First-principles data

* CoSI in C2/m: LDA calculated smallest direct gap 0.260 eV
* Sr2ScBiO6 in P21/c, (010) surface, 8.7 Å film: HSE06 calculated smallest direct gap 2.662 eV
* trigonal cesium nonachlorodibismuthate (Cs$_3$Bi$_2$Cl$_9$) in P321, #150, (0001) facet, 9.4 Å film: PBEsol calculated smallest direct gap 3.233 eV [measured: bulk Cs3Bi2Cl9 (Pnma): smallest direct gap 4.42 eV (295 K, continuum onset)]
* monoclinic Bi$_2$In$_2$Sb$_2$Te$_9$ in Cm, #8, ultrathin sheet, 1 layer: MS1 calculated smallest direct gap 0.370 eV
* monoclinic LiMgCl$_2$Br in P2$_1$/m, #11: HSE06 calculated smallest direct gap 6.168 eV
* Ba₄AsBr₅ in Immm, (1 0 0) surface, 9.7 Å film: vdW-DF3-opt1 calculated smallest direct gap 1.004 eV
* cubic Ba$_2$OsH$_6$ in Fm$\bar{3}$m, #225, (111) facet, 18.4 Å film: HSE06 calculated smallest direct gap 2.465 eV
* silver aluminum telluride (AgAlTe$_2$), (010)-oriented film, about 9 Å thick ({110} on the underlying cubic axes), with S for the outermost Te: r2SCAN calculated smallest direct gap 1.815 eV
* orthorhombic mercury selenide (HgSe) in Pmmn, #59, (100) facet, 8.7 Å film: HSE06 calculated smallest direct gap 1.382 eV [measured: bulk HgSe (F-43m): band gap 0.0 eV (zero-gap material)]
* monoclinic Zn$_2$WO$_4$ in C2/c, #15, (001) facet, 10.8 Å film: HISS (remark: doubtful: the cells may differ in a second way, such as a distortion that only some of them made, so their differences needn't come from the stated change) calculated smallest direct gap 2.678 eV
* rhombohedral GeBi$_2$S$_4$ in R$\bar{3}$m, #166, ultrathin sheet, 1 layer: LDA calculated smallest direct gap 1.232 eV
* Ba$_2$CdB$_2$O$_6$, (100)-oriented film, about 8 Å thick, with Sr for the outermost Ba: HSE12s calculated smallest direct gap 4.458 eV
* InAl4PSb4 in I-4: HSE12 calculated smallest direct gap 2.274 eV
* monoclinic InGa$_3$N$_2$As$_2$ in Cm, #8, (010) facet, 7.2 Å film: HSE06 calculated smallest direct gap 0.931 eV
* tetragonal Cd$_2$OS in I$\bar{4}$2d, #122, (110) facet, 5.8 Å film: HSE06 calculated smallest direct gap 2.363 eV
* orthorhombic RbInPo in Cmcm, #63, (001) facet, 8.3 Å film: r2SCAN calculated smallest direct gap 1.153 eV